{"formula": "CsKAsH", "sg": "P3m1", "xc": "rSCAN", "remark": "doubtful: it includes the strain energy of another functional's geometry", "E_f [eV per atom]": -0.40}
{"formula": "PdNi2AgSn2", "sg": "Cmmm", "case": "under biaxial strain of +2.4% in the (100) plane", "xc": "PET-OMat-S (machine-learned potential)", "volume per atom [Å^3/atom]": 18.8}
{"formula": "BaBO3", "sg": "P1", "case": "external pressure of 3 GPa", "xc": "r2SCAN", "computed band gap [eV]": 3.95}
{"formula": "ZrTiGe2O8", "sg": "Immm", "xc": "B1WC", "computed band gap [eV]": 2.84}
{"formula": "BaCaO4", "sg": "C2/m", "xc": "evGW0@r2SCAN", "computed band gap [eV]": 5.64}
{"formula": "hcp Al", "sg": "P6_3/mmc", "case": "[0001] axis strained by +1.6%, remaining dimensions unchanged", "xc": "HSE06", "remark": "doubtful", "strain energy [meV atom⁻¹]": 2.027}
{"formula": "Li3VSe2Te2", "sg": "Cmm2", "xc": "r2SCAN", "E_f [eV per atom]": -0.93}
{"formula": "TiNb2Mn3", "sg": "P4/mmm", "xc": "PBEsol", "DOS near E_F (about ±0.2 eV) [states/eV per atom]": 0.724, "spin polarisation near the Fermi level [%]": -11.48, "maximum site-projected spin moment [μ_B]": 0.148}
{"formula": "Sc3Ni2Hg", "sg": "P4/mmm", "case": "on the lattice of Sc3Ni2Zn", "xc": "r2SCAN", "DOS near E_F (about ±0.2 eV) [states/eV per atom]": 0.656}
{"formula": "TaTiW8", "sg": "P-1", "xc": "r2SCAN", "computed band gap [eV]": 0.00}
{"formula": "Ti2Pt2GeSi", "sg": "R3m", "xc": "AM05", "effective mass of electrons [m_e]": 0.54}
{"formula": "Pd4Mo", "sg": "R-3m", "xc": "PBEsol", "volume per atom [Å^3/atom]": 14.7}
{"formula": "LiTiRuAs", "sg": "F-43m", "xc": "PBEsol", "bulk modulus B [GPa]": 164}
{"formula": "SrSn2TeS2", "sg": "C2", "xc": "r2SCAN", "computed band gap [eV]": 0.56}
{"formula": "dehydroxylated pyrophyllite (Al2Si4O11)", "sg": "P-1", "case": "uniaxial [010] strain of +1.5%", "xc": "SG4", "computed band gap [eV]": 4.40}
{"formula": "BaZnGe3", "sg": "I4mm", "xc": "r2SCAN+SOC", "DOS near E_F (about ±0.2 eV) [states/eV per atom]": 0.283}
{"formula": "Ga2NSb", "sg": "Cm", "xc": "r2SCAN", "avg. NN distance at the N site (4 neighbors) [Å]": 1.966}
{"formula": "BaMg", "sg": "Cmcm", "xc": "optB88-vdW", "volume per atom [Å^3/atom]": 41.8}
{"formula": "3R-MoSe2", "sg": "R3m", "case": "uniaxial [11-20] strain of +0.75%", "xc": "GFN1-xTB (tight binding)", "computed band gap [eV]": 0.97, "expt.": "MoSe2 (3-layer polytype, R3m): optical gap = 1.51 eV (nanostructure, 2 layers, photoluminescence)"}
{"formula": "IrPt3", "sg": "P4/mmm", "xc": "r2SCAN", "crystal density [g cm⁻³]": 21.47, "mean nearest-neighbor separation [Å]": 2.734, "length of lattice vector a [Å]": 2.774, "c lattice constant [Å]": 7.811, "avg. NN distance at the Ir site (12 neighbors) [Å]": 2.738}
{"formula": "SrFe2O6", "sg": "P-31m", "case": "constrained to the SrRu2O6 lattice", "xc": "PBEsol", "frequency of the lowest Γ-point optical mode (negative values denote imaginary frequencies) [1/cm]": -154.8}
{"formula": "Ti2ZrAl6", "sg": "P6/mmm", "xc": "HISS", "DOS near E_F (about ±0.2 eV) [states/eV per atom]": 0.478}
{"formula": "MgHfZn", "sg": "I4mm", "xc": "LDA", "volume per atom [Å^3/atom]": 17.8}
{"formula": "Sr3CaTa2O9", "sg": "P-3m1", "xc": "OFR2", "volume per atom [Å^3/atom]": 14.0}
{"formula": "Sr4ZnTl", "sg": "P4/mmm", "xc": "PBEsol", "E_f [eV per atom]": -0.22}
{"formula": "Zn2CdGe3As6", "sg": "C2", "xc": "SCAN", "remark": "doubtful: it includes the strain energy of another functional's geometry", "ΔH_mix relative to ZnGeAs2 (P-4m2) and CdGeAs2 (P-4m2) [meV atom⁻¹]": 6.169}
{"formula": "TiTa2CN2", "sg": "P-3m1", "xc": "PBEsol+DMFT", "computed band gap [eV]": 0.00}
{"formula": "AcCuOTe", "sg": "P4/nmm", "case": "(001) biaxial strain, ε_∥ = +2%, ε_⊥ = 0", "xc": "PBEsol", "strain energy [meV atom⁻¹]": 9.503, "average in-plane normal stress (+ tensile, − compressive) [GPa]": 3.476}
{"formula": "Ni8Al3B", "sg": "P422", "xc": "HSE06", "E_f [eV per atom]": -0.19}
{"formula": "WVSiGe3", "sg": "Cm", "xc": "r2SCAN", "intrinsic resistivity at 300 K [μΩ·cm]": 19.3}
{"formula": "HP-Bi2O3", "case": "under biaxial strain of +0.8% in the (10-10) plane", "xc": "r2SCAN", "volume per atom [Å^3/atom]": 16.3, "expt.": "unstrained Bi2O3 (P-421c): volume = 16.88 Å³/atom (diffraction)"}
{"formula": "In3B4P4As3", "sg": "R3m", "xc": "rev-vdW-DF2", "DOS near E_F (about ±0.4 eV) [states/eV per atom]": 0.290}